At the r²SCAN level, a 2D sheet of cobalt(II) chloride (CoCl2) (ε_xx = +1.5%, other strain components zero, x ∥ shortest lattice vector) (remark: without LO-TO splitting) shows a highest zone-center phonon frequency of 261 cm⁻¹.
According to SevenNet-l3i5 (machine-learned potential), ordered Hg0.5Cd0.5Se0.5Te0.5 (Pmm2) (constrained to the HgZnSeTe lattice) (remark: without LO-TO splitting) has a highest zone-center phonon frequency of 196 cm⁻¹.
According to SevenNet-0 (machine-learned potential), LiSbCr4O8 (Imm2) (remark: doubtful; without LO-TO splitting) has a highest zone-center phonon frequency of 599 cm⁻¹.
According to GGA-PBEsol, ordered K0.5Li0.5TaO3 (R3) (remark: without LO-TO splitting) has a highest zone-center phonon frequency of 771 cm⁻¹.
At the GGA-PBEsol level, ordered Cd0.2Mg0.8O (I-4m2) (-1.6% equibiaxial strain in (001)) (remark: without LO-TO splitting) shows a highest zone-center phonon frequency of 655 cm⁻¹.
At the GGA-PBE level, WO3 (P4/nmm) (-3% biaxial strain in the (001) plane) (remark: without LO-TO splitting) shows a highest zone-center phonon frequency of 1107 cm⁻¹.
At the GGA-PBE level, magnesite (magnesium carbonate) (uniaxially strained by +3.6% along [11-20]) (remark: without LO-TO splitting) shows a highest zone-center phonon frequency of 1409 cm⁻¹. When unstrained MgCO3 (R-3c) is measured, the highest zone-centre phonon is 1446 cm⁻¹ (single crystal, Raman).
At the GGA-PBEsol level, wurtzite magnesia (sheared by +2.25% between the [1-100] and [11-20] axes) (remark: without LO-TO splitting) shows a highest zone-center phonon frequency of 529 cm⁻¹. In experiments on unstrained MgO (rocksalt, Fm-3m), the highest zone-centre phonon is 396.5 cm⁻¹ (single crystal, 295 K, infrared reflectance).
According to GGA-PBEsol, awaruite (Ni3Fe) (remark: without LO-TO splitting) has a highest zone-center phonon frequency of 287 cm⁻¹.
At the PET-MAD-S 1.6 (machine-learned potential) level, PbSi4CGe4 (R3m) (remark: without LO-TO splitting) shows a highest zone-center phonon frequency of 741 cm⁻¹.
According to GGA-PBE, cotunnite-type strontium hydride (Pnma) (remark: without LO-TO splitting) has a highest zone-center phonon frequency of 1038 cm⁻¹.
According to PET-OMAD-S (machine-learned potential), InB3Al2N6 (P3m1) (remark: without LO-TO splitting) has a highest zone-center phonon frequency of 1216 cm⁻¹.
According to GGA-PBE, Co2NiSi6 (I4/mmm) (+2.4% equibiaxial strain in (001)) (remark: without LO-TO splitting) has a highest zone-center phonon frequency of 412 cm⁻¹.
At the PET-OMAD-S (machine-learned potential) level, Bi4P (I4/mmm) (remark: doubtful: it relaxed to a cell whose proportions differ from the given one's by over 8%; without LO-TO splitting) shows a highest zone-center phonon frequency of 88 cm⁻¹.
At the SevenNet-l3i5+D3(BJ) (machine-learned potential) level, ordered W0.5Mo0.5SSe (P3m1) (remark: without LO-TO splitting) shows a highest zone-center phonon frequency of 419 cm⁻¹.
At the PET-OMat-S (machine-learned potential) level, Al4Ga3N5As2 (R3m) (remark: without LO-TO splitting) shows a highest zone-center phonon frequency of 790 cm⁻¹.